DFT results

- RhVO<sub>4</sub> (rhodium vanadate) (space group I4<sub>1</sub>md, No. 109): r²SCAN crystallographic density D<sub>x</sub> 5.96 g/cm3, atomisation energy per atom 5.41 eV atom⁻¹
- Sc6Ti6ON10 (space group C2/m): r²SCAN formation energy from the elements -2.1 eV atom⁻¹
- Ni<sub>27</sub>MnO<sub>28</sub> (space group C2/m, No. 12): r2SCAN+U volume 9 Å^3/atom
- Sc<sub>2</sub>SnO(11-22) surface (space group P3<sub>1</sub>21, No. 152): r²SCAN surface energy per unit area 1.2 J m⁻²
- VNiSi(210) surface (space group Pnma, No. 62): r²SCAN E<sub>vac</sub> − E<sub>F</sub> 4.8 eV
- Rb<sub>2</sub>Ba<sub>22</sub>Si<sub>8</sub>O<sub>39</sub> (space group P2/m, No. 10): r²SCAN calculated bandgap energy 3.0 eV
- CuHgBe2InTe5 (space group P21): HSE formation energy from the elements -0.4 eV atom⁻¹
- Zr<sub>2</sub>MoSi<sub>4</sub>As<sub>2</sub> (space group I4/mmm, No. 139): r²SCAN net magnetization 0.0 μ_B/atom
- BaHf(BO3)2 (space group R-3): r²SCAN crystallographic density D<sub>x</sub> 5.53 g/cm3, energy relative to the most stable decomposition products -38 meV atom⁻¹, atomisation energy per atom 6.99 eV atom⁻¹
- NaOH·H<sub>2</sub>O (space group P2<sub>1</sub>/c, No. 14): r²SCAN bulk elastic modulus 23 GPa
- Al<sub>2</sub>SeO<sub>6</sub> (space group P4<sub>2</sub>/mnm, No. 136): HSE formation energy from the elements -2.0 eV atom⁻¹
- LiPtBi(0001) surface (space group P6<sub>3</sub>/mmc, No. 194), another cut: r2SCAN+rVV10 E<sub>vac</sub> − E<sub>F</sub> 3.6 eV
- MgPt<sub>2</sub>Al<sub>2</sub>(01-11) surface (space group P-3m1, No. 164): the study of adsorption in HSE06 (starting from r2SCAN's structures) HSE06 adsorption energy of H -0.43 eV
- Zr<sub>2</sub>Ni<sub>5</sub>Rh (space group Amm2, No. 38): r²SCAN volume 13 Å^3/atom
- TaWPt2 (space group P4/mmm): r²SCAN volume 16 Å^3/atom
- Ag<sub>2</sub>Nb<sub>3</sub>Se<sub>6</sub> (space group Pbcn, No. 60): r²SCAN shear modulus G 27 GPa, Young's modulus E 71 GPa
- Cs<sub>16</sub>Li<sub>16</sub>Co<sub>7</sub>O<sub>28</sub>(SO<sub>4</sub>) (space group P1, No. 1): r2SCAN+U crystallographic density D<sub>x</sub> 4.43 g/cm3, energy relative to the most stable decomposition products 37 meV atom⁻¹
- KMo3O6 (space group P-1): r²SCAN net magnetization 0.0 μ_B/atom
- BaSrLaAlO<sub>5</sub> (space group Pbcm, No. 57): an estimate of Ce³⁺'s light (PBEsol ΔSCF and a learned potential's force constants) estimated Stokes shift of the Ce³⁺ emission 0.27 eV, predicted full width at half maximum of each of the two Ce³⁺ emission sub-bands at 300 K 214 meV
- TiTa6V12WS38 (space group P1): r²SCAN volume 19 Å^3/atom
- DyRe4Al8 (space group I4/mmm): r²SCAN (remark: 4f levels left out) calculated bandgap energy 0.0 eV
- Sc<sub>4</sub>HfSiO<sub>4</sub>(AsO<sub>4</sub>)<sub>4</sub> (space group I4<sub>1</sub>/a, No. 88): r²SCAN volume 11 Å^3/atom
- NbSe<sub>3</sub>Br (space group C2/m, No. 12): r2SCAN+rVV10 formation energy from the elements -0.7 eV atom⁻¹
- Ag<sub>2</sub>CrGe<sub>8</sub>Te<sub>11</sub>(20-1) surface (space group P1, No. 1): r²SCAN surface energy per unit area 0.2 J m⁻²
- ScInTe<sub>2</sub> (space group R-3m, No. 166), compare: mixture: RPBE RPBE equilibrium volume 32.70 Å^3/atom, energy of formation E<sub>f</sub> at the RPBE level -0.854 eV atom⁻¹
- CsBaSr2Mg7Al9N16 (space group P1): HSE HSE06 bulk modulus 135 GPa, G<sub>HSE06</sub> 88 GPa, modulus of elasticity (HSE06) 218 GPa
- PbSi<sub>17</sub>O<sub>36</sub>(100) surface (space group I-4, No. 82): r²SCAN (remark: perhaps lowered by a distortion) surface energy per unit area 1.9 J m⁻²
- Co<sub>2</sub>Rh(213) surface (space group I4/mmm, No. 139): r²SCAN E<sub>vac</sub> − E<sub>F</sub> 4.6 eV
- Sr2TbMoO6 (space group C2/m): r2SCAN+U crystallographic density D<sub>x</sub> 6.21 g/cm3, energy relative to the most stable decomposition products 7 meV atom⁻¹
- Pt<sub>11</sub>Ge<sub>6</sub> (space group Amm2, No. 38): r²SCAN net magnetization 0.0 μ_B/atom
- Sc<sub>2</sub>Ti<sub>3</sub>Si<sub>4</sub> (space group Pnma, No. 62): r²SCAN calculated bandgap energy 0.0 eV
- SnSe<sub>2</sub> (tin diselenide) (space group I-42d, No. 122): r2SCAN+rVV10 (remark: with most of the surface rearranged) average surface energy of the equilibrium crystal shape 0.46 J m⁻², surface area fraction of the dominant form on the equilibrium crystal shape 68 %, ECS flatness 1, degree of elongation of the equilibrium particle shape 1.09, sphericity Ψ of the equilibrium particle shape 0.92, formation energy of a 5 nm nanoparticle -0.261 eV atom⁻¹